WC run on cubic titanium disulphide (No. 227), -1.6% uniaxial strain parallel to [001] finished: volume = 18.5 Å³/atom; vs measured: unstrained TiS2 (C2/m): volume = 39.12 Å³/atom (diffraction)
SOGGA run on ScGe₃ (No. 63) finished: D(E) averaged from about 0.2 eV below to about 0.2 eV above EF = 0.346 states/eV per atom
PBEsol run on ZrHfCu (P4/nmm) finished: D(E) averaged from about 0.2 eV below to about 0.2 eV above EF = 0.580 states/eV per atom
LDA run on PdSnSe₄ (No. 12), starting from the P-1 structure finished: formation energy from the elements = -0.35 eV per atom
PBEsol run on Hg7Se5Te2 (R3m), -1.5% biaxial strain in the (0001) plane finished: strain energy = 3.537 meV per atom, average in-plane stress (tensile positive) = -1.222 GPa
mBEEF run on 1T-niobium(IV) sulfide, -0.5% uniaxial strain parallel to [0001] finished: calculated VBM–CBM gap = 0.00 eV; vs measured: unstrained NbS2 (2H, P63/mmc): band gap = 0 eV (a metal, no gap)
mBEEF run on MoFeGa (No. 44), magnetic ordering: UUD finished: D(E) averaged from about 0.4 eV below to about 0.4 eV above EF = 0.508 states/eV per atom, spin polarization around the Fermi energy = 0.30 %, maximum local spin moment = 1.733 μB
WC run on Fe₃InSn₂ (No. 191) (remark: not the ground state) finished: calculated VBM–CBM gap = 0.00 eV
r2SCAN run on WNb₂Ge₂Si₄ (No. 12) finished: formation energy from the elements = -0.29 eV per atom
LDA run on CaCuAs (No. 109) finished: D(E) averaged from about 0.2 eV below to about 0.2 eV above EF = 0.298 states/eV per atom
r2SCAN run on Ba₆ZnAu (No. 139) finished: density = 4.693 g/cc, mean distance to the closest neighbouring atom = 3.642 angstrom, cell parameter a = 5.854 angstrom, c lattice constant = 22.43 angstrom, average Zn-site bond length (8 nearest neighbors) = 3.476 angstrom
TM run on Ta₃WAs₄ (No. 6) finished: D(E) averaged from about 0.4 eV below to about 0.4 eV above EF = 0.400 states/eV per atom
PBEsol run on Eu₃HgSTe₃ (No. 160) finished: calculated VBM–CBM gap = 0.00 eV
MACE-MPA-0 (machine-learned potential) run on Mo₂Co₃Ag₂ (No. 160) finished: elastic stiffness constant C44 = 42.55 GPa, isotropic Poisson ratio (VRH) = 0.370, polycrystalline longitudinal sound velocity = 4.725 km s⁻¹, speed of sound (shear waves, polycrystal) = 2.143 km s⁻¹, elastic-constant Debye temperature TD = 295.8 K
vdW-DF-cx run on HfTaW₂Ge₂ (No. 99) finished: D(E) averaged from about 0.2 eV below to about 0.2 eV above EF = 0.677 states/eV per atom
M06-SX run on Cd2Hg2Zn4SeS7 (Pm), +4.5% shear strain between [010] and [001] finished: calculated VBM–CBM gap = 1.83 eV
r2SCAN run on MnSn2TaO8 (Immm) finished: formation energy from the elements = -2.23 eV per atom
r2SCAN run on In₄MnPd₅ (No. 123) (remark: not the ground state) finished: B0 = 134 GPa
PBEsol run on ReCoGe (No. 189) finished: density = 13.82 g/cc, mean distance to the closest neighbouring atom = 2.352 angstrom, cell parameter a = 5.867 angstrom, c lattice constant = 3.842 angstrom, average Re-site bond length (11 nearest neighbors) = 2.720 angstrom
rVV10 run on In₃Ag₂Co₂Sb₃ (No. 156), -2.4% uniaxial strain parallel to [1-100] finished: D(E) averaged from about 0.2 eV below to about 0.2 eV above EF = 0.547 states/eV per atom
HSE06 run on Ru₄Rh₂NiAl₇ (No. 12) (remark: doubtful: it includes the strain energy of another functional's geometry) finished: formation energy from the elements = -1.06 eV per atom
LDA run on RuAg (No. 221) finished: volume = 14.5 Å³/atom
r2SCAN run on ScTiCu (No. 189) finished: density = 4.866 g/cc, mean distance to the closest neighbouring atom = 2.574 angstrom, cell parameter a = 6.498 angstrom, c lattice constant = 4.378 angstrom, mean radius of the first coordination shell around the copper site = 2.618 angstrom
PBEsol run on TiW₃Co₈ (No. 156) finished: D(E) averaged from about 0.4 eV below to about 0.4 eV above EF = 1.483 states/eV per atom, spin polarization around the Fermi energy = -1.23 %, maximum local spin moment = 0.131 μB
LDA run on cobalt(II) niobate (CoNb₂O₆) (No. 12) finished: net magnetization = 0.33 μB/atom
HLE17 run on boron monophosphide (BP) (No. 194), +1.5% (0001) biaxial strain, out-of-plane dimension fixed finished: calculated Eg (direct) = 1.343 eV; vs measured: BP (F-43m): smallest direct gap = 4.25 eV (film, photo- and electroreflectance)
PBE+U run on Fe₃CoCr₈O₁₆ (No. 115) finished: maximum local spin moment = 3.700 μB
PET-OMAD-S (machine-learned potential) run on MgPb₂S₂Se (No. 107) finished: formation energy from the elements = -0.76 eV per atom
PBEsol run on BeSrCaFeO6 (F-43m) finished: lowest optical phonon frequency at Γ (imaginary shown as negative) = -418.1 cm⁻¹
PBEsol+SOC run on Mn₂Fe₃Al₄ (No. 164) finished: D(E) averaged from about 0.2 eV below to about 0.2 eV above EF = 0.888 states/eV per atom, maximum local spin moment = 1.698 μB, largest absolute orbital contribution to an atom's magnetic moment = 0.044 μB
MACE-MPA-0 (machine-learned potential) run on CrO (P42/mmc), -2.4% biaxial strain in the (001) plane, other dimensions held (remark: doubtful: it relaxed to a cell whose proportions differ from the given one's by over 8%) finished: strain energy = 12.05 meV per atom, average in-plane stress (tensile positive) = -6.609 GPa
r2SCAN run on Y2Ir6B (Fm-3m), -1% biaxial strain in the (001) plane finished: D(E) averaged from about 0.2 eV below to about 0.2 eV above EF = 0.422 states/eV per atom, strain energy = 3.976 meV per atom, average in-plane stress (tensile positive) = -4.263 GPa